Calculated properties

| formula | space group | case | theory | remark | result | measured |
|---|---|---|---|---|---|---|
| HfPtSe3Te | - | phosphorus replacing tellurium (next to 1 Hf and 2 Pt) in a sheet, P doping level: 25% | PW91 | - | density of states within about 0.4 eV of the Fermi energy 0.176 states/eV per atom | - |
| Cu6S5Se | P3m1, no. 156 | neutral sulfur-site vacancy (site 1 of 5), supercell of 36 atoms | r²SCAN | - | density of states within about 0.4 eV of the Fermi energy 0.382 states/eV per atom | - |
| C14 Mg2Y | P63/mmc | - | PET-MAD-S 1.6 (machine-learned potential) | - | volume 26 A^3/atom | volume = 25.65 Å³/atom (diffraction) |
| B2 AlNi(110) | - | 12.2 Å thick film | PBEsol | - | density of states within about 0.2 eV of the Fermi energy 0.444 states/eV per atom | - |
| GeBi2Te4 | R-3m | neutral Bi-on-Ge antisite, 28-atom cell, from the pure elements | rVV10 | - | defect formation energy 0.3 eV | - |
| HfZr3O8 | P-4m2 | Nb substituting for Zr (site 2 of 2), 1 in 12 | PBE | - | net magnetic moment of the simulation cell (spin only) 1 μ_B | - |
| GeSi2 | C2/m, no. 12 | - | r²SCAN | - | unit cell dimension a 16.97 Å; lattice constant b 3.902 Å; lattice parameter c 7.805 Å | - |
| HfSnO4 | Pmma | - | vdW-DF-cx | - | formation enthalpy -2.2 eV atom⁻¹ | - |
| ZrO2 | P42/nmc | (100) surface, 7.2 Å film | r²SCAN | doubtful: it includes the strain energy of another functional's geometry | surface formation energy 1.2 J/m2 | ZrO2 (tetragonal, P42/nmc): mean surface energy = 0.9 J/m² (powder, nanostructure, surface enthalpy, nanocrystalline, area from XRD crystallite size, oxide melt solution calorimetry) |
| Hf3Se8Zr | P-3m1, no. 164 | - | HSE06 | - | theoretical largest eigenvalue gap in the neighborhood of the Fermi level 0.796 eV; theoretical energy of the lowest unoccupied state relative to the highest occupied state 0.796 eV | - |
| GaAlNAs | R3m | - | r2SCAN+D3(BJ) | doubtful: it includes the strain energy of another functional's geometry | formation enthalpy -0.4 eV atom⁻¹ | - |
| PdNiGe2 | Pmn21 | (100) surface, 7.0 Å film | PBEsol | - | density of states within about 0.2 eV of the Fermi energy 0.461 states/eV per atom | - |
| Al9Mo2TaTi4 | Pmmm, no. 47 | - | LDA | - | density of states within about 0.4 eV of the Fermi energy 0.618 states/eV per atom | - |
| GeIrPtSi | Pmn21, no. 31 | - | r²SCAN | - | formation enthalpy -0.6 eV atom⁻¹ | - |
| Ca3LaSn2 | P-3m1, no. 164 | - | PBEsol | - | theoretical band gap 0.0 eV | - |
| AuCu2Mn3Sn2 | Pm, no. 6 | - | AM05 | doubtful: it includes the strain energy of another functional's geometry | energy of mixing ΔE_mix (reference states: Mn3Cu3Sn2 and Mn3Au3Sn2, both in space group Amm2) -2.072 meV per atom | - |